Calculations on the (100) facet of orthorhombic Ni$_{2}$AuZn (No. 59) (10.6 Å film) with DFT (PBEsol) yield a DOS within ~0.2 eV of E$_{F}$ of 1.060 states/eV per atom.
Calculations on an As dopant on a Sb site in hexagonal Y$_{5}$Sb$_{3}$ (No. 193) (1 in 12) with HSE06 hybrid DFT (remark: doubtful: it includes the strain energy of another functional's geometry) yield a substitutional energy of -0.21 eV.
Calculations on cubic YPo (No. 225) with r2SCAN meta-GGA yield a unit-cell parameter a of 6.336 Å, a ρ of 7.779 g cm⁻³, a mean nearest-neighbor separation of 3.168 Å and a minimum atomic pair distance r$_{min}$ of 3.168 Å. Experimentally, it has a = 6.251 Å (diffraction).
With DFT (PBEsol), we obtain for the (110) facet of orthorhombic sodium ozonide (NaO$_{3}$) (No. 44) (13.4 Å film) a vacuum work function of 4.36 eV.
With DFT (PBEsol), we obtain for the (10$\bar{1}$0) facet of trigonal Sc$_{3}$Ru$_{2}$Ir (No. 164) (3.9 Å film) a DOS within ~0.2 eV of E$_{F}$ of 0.733 states/eV per atom.
With HSE03, we obtain for the (110) facet of tetragonal Zr$_{3}$Ti$_{2}$N$_{5}$ (No. 139) (8.9 Å film) (remark: doubtful: it includes the strain energy of another functional's geometry) a γ$_{surf}$ of 1.39 J/m2.
With rev-vdW-DF2, we obtain for the (110) surface of Ti2Fe (I4/mmm) (12.5 Å film) (remark: doubtful: it includes the strain energy of another functional's geometry) a γ$_{surf}$ of 2.15 J/m2.
With DD-PBE0, we obtain for monoclinic Ag$_{2}$ZnSiS$_{4}$ (No. 7) a calculated largest eigenvalue gap in the neighborhood of the Fermi level of 3.040 eV and a calculated energy of the lowest unoccupied state relative to the highest occupied state of 3.040 eV. When it is measured, the optical gap is 3.28 eV (at an unstated temperature, by diffuse reflectance spectroscopy).
Calculations on rhombohedral YNb$_{17}$C$_{9}$ (No. 160) with r2SCAN+SOC yield a DOS within ~0.4 eV of E$_{F}$ of 0.474 states/eV per atom.
Calculations on ScCu2Ag3 (Imm2) with DFT (PBEsol) yield a DOS within ~0.4 eV of E$_{F}$ of 0.535 states/eV per atom.
With DFT (PBEsol), we obtain for the (110) facet of orthorhombic plutonium diantimonide (PuSb$_{2}$) (No. 64) (6.5 Å film) a DOS within ~0.4 eV of E$_{F}$ of 2.722 states/eV per atom, a spin polarization near the Fermi level of 80.55 % and a highest spin magnetic moment among all atomic sites of 5.018 μB.
Calculations on a F dopant on a C site in Ti$_{2}$AlC MAX phase (No. 194) (1 in 8) with SOGGA yield a DOS within ~0.4 eV of E$_{F}$ of 0.456 states/eV per atom.